DFT results

beta-Mo₂N by DFT (r2SCAN) → volume per atom 12 Å³ per atom [experiment: volume 11.76 Å³/atom (diffraction)]
BaAl₂TeI₆ in P1̄ by r2SCAN+rVV10 → volume per atom 41 Å³ per atom
BaHg₂Bi in Fm3̄m by r2SCAN+rVV10 → volume per atom 30 Å³ per atom
CaCdSn2O6 in R3 by hybrid DFT (HSE06) → volume per atom 13 Å³ per atom